1. HgPbTe<sub>2</sub> (No. 160), biaxially strained by +2.4% in the (0001) plane: r²SCAN+D3(BJ) computed smallest direct gap 0.716 eV
2. MoGeSi (No. 63), biaxially strained by -2% in the (010) plane: r²SCAN+rVV10 density of states within about 0.2 eV of the Fermi level 0.112 states/eV per atom
3. CrN (I4/mmm), -2.4% uniaxial strain along [110]: PW91 (remark: doubtful: it includes the strain energy of another functional's geometry) energy relative to the unstrained cell 8.510 meV/atom
4. Fe (No. 225): PBE (remark: doubtful) volume 10 Å³ per atom [measured: Fe (Im-3m): volume = 11.64 Å³/atom (10 K, diffraction)]
5. Ni<sub>2</sub>PtCoFe<sub>4</sub> (No. 123): vdW-DF net magnetic moment 1.7 μB per atom
6. PbInSi (No. 194): PBE density of states within about 0.2 eV of the Fermi level 0.460 states/eV per atom
7. Sn2Ge3Si3 (Cm), +1.2% uniaxial strain along [100]: LDA density of states within about 0.4 eV of the Fermi level 0.060 states/eV per atom
8. Eu2HgAl (Fm-3m): LDA mean Fermi velocity 4.446 10⁵ m/s, largest spin moment on one atom 7.031 μB
9. BAs, 2D form: r²SCAN+D3(BJ) computed smallest direct gap 0.982 eV
10. Mg4CePtAg2 (R-3m), -1% uniaxial strain along [11-20]: PET-OMat-S (machine-learned potential) volume 22 Å³ per atom
11. 1T-HfS2 (P-3m1), +2% biaxial strain in the (0001) plane, other dimensions held: GW (G₀W₀@PBE) computed smallest direct gap 3.028 eV
12. NbFeBa<sub>2</sub>O<sub>6</sub> (No. 38): PBE volume 14 Å³ per atom
13. L21-AlNi<sub>2</sub>Ti: PBEsol elastic constant C44 105.1 GPa, Poisson's ratio (Hill average) 0.324, longitudinal speed of sound in a polycrystal 6.530 km/s, transverse speed of sound in a polycrystal 3.332 km/s, elastic Debye temperature 480.6 K [measured: Debye temperature = 411 K (calorimetric, low-temperature specific heat)]
14. ordered MnSe<sub>0.25</sub>Te<sub>0.75</sub> (No. 99): PBE (remark: doubtful: it includes the strain energy of another functional's geometry) formation energy -0.3 eV per atom
15. TbTe (P-6m2): PBE formation energy -1.4 eV per atom [measured: TbTe (Fm-3m): formation enthalpy = -340 kJ/mol (powder, 298 K, EMF of concentration cells)]
16. BN (No. 187), biaxially strained by -0.8% in the (0001) plane: rev-vdW-DF2 lattice constant a 2.490 Å, lattice constant c 6.475 Å, density 2.370 g/cm³, mean distance to the nearest neighbour 1.438 Å, shortest distance from N to its first shell of neighbours 1.438 Å, longest distance from N to its first shell of neighbours 1.438 Å [measured: unstrained BN (cubic, F-43m): density = 3.5 g/cm³ (298 K); unstrained BN (α, hexagonal, P-6m2): a = 2.504, c = 6.661 Å]
17. ordered Cd<sub>0.5</sub>Hg<sub>0.5</sub>Se (No. 115): PBE (remark: doubtful) elastic constant C44 20.68 GPa, Poisson's ratio (Hill average) 0.357, longitudinal speed of sound in a polycrystal 3.109 km/s, transverse speed of sound in a polycrystal 1.466 km/s, elastic Debye temperature 157.8 K
18. ordered Sn<sub>0.75</sub>Ge<sub>0.25</sub>O (No. 8): HSE06@PBE computed band gap 2.2 eV
19. NiRuSi<sub>2</sub> (No. 4): PBEsol formation energy -0.7 eV per atom
20. Ba2BiTaO6 (C2/m), -1% biaxial strain in the (001) plane: PET-OMAD-S (machine-learned potential) energy relative to the unstrained cell 1.761 meV/atom, mean in-plane stress, positive in tension -1.808 GPa
21. wolframite WNiO<sub>4</sub>, uniaxial strain ε = +1.5% along [001]: HSEsol computed band gap 3.0 eV [measured: unstrained WNiO4 (monoclinic wolframite, P2/c): band gap = 3.0 eV (powder, 300 K, optical absorption)]
22. ordered Ge<sub>1.5</sub>Si<sub>1.5</sub>N<sub>4</sub> (No. 5): PBE (remark: doubtful: it includes the strain energy of another functional's geometry) formation energy -0.5 eV per atom
23. KLaVO4 (Pbcm): PBE+U volume 14 Å³ per atom
24. PtPdNi2 (I4/mmm): PBE density 13.07 g/cm³, mean distance to the nearest neighbour 2.636 Å, lattice constant a 3.837 Å, lattice constant c 7.227 Å, mean distance from the Pt site to its 12 nearest neighbours 2.661 Å
25. Li4RuIrO6 (C2), +1.6% biaxial strain in the (010) plane: PBE largest spin moment on one atom 1.666 μB, energy relative to the unstrained cell 2.214 meV/atom, mean in-plane stress, positive in tension 2.714 GPa
26. ordered SnS<sub>1.75</sub>Se<sub>0.25</sub> (No. 156), +4.5% [0001] uniaxial strain, lateral dimensions fixed: PET-OMat-S+D3(BJ) (machine-learned potential) energy relative to the unstrained cell 3.568 meV/atom, uniaxial stress, positive in tension 1.129 GPa
27. SnB2CGe (Ima2), at 9 GPa: PBEsol density 5.813 g/cm³, mean distance to the nearest neighbour 1.808 Å, mean distance from the Sn site to its 14 nearest neighbours 2.870 Å
28. Na2BiVO6 (R3), on the lattice of Na2BiNbO6: PBEsol (remark: doubtful) hole mass (harmonic mean over directions) 3.364 m_e
29. MoSSe (P-6m2), +2% biaxial strain in the (0001) plane: GFN1-xTB (tight binding) (remark: doubtful: it relaxed to a cell whose proportions differ from the given one's by over 8%) volume 20 Å³ per atom
30. TaTiSi<sub>4</sub> (No. 51): SevenNet-0 (machine-learned potential) formation energy -0.5 eV per atom
31. V<sub>2</sub>SrBaO<sub>6</sub> (No. 225): PBEsol computed band gap 0.0 eV
32. ordered Sn<sub>1.5</sub>Ge<sub>1.5</sub>As<sub>4</sub> (No. 166): MACE-MPA-0 (machine-learned potential) elastic constant C44 9.66 GPa, Poisson's ratio (Hill average) 0.407, longitudinal speed of sound in a polycrystal 3.498 km/s, transverse speed of sound in a polycrystal 1.385 km/s, elastic Debye temperature 159.0 K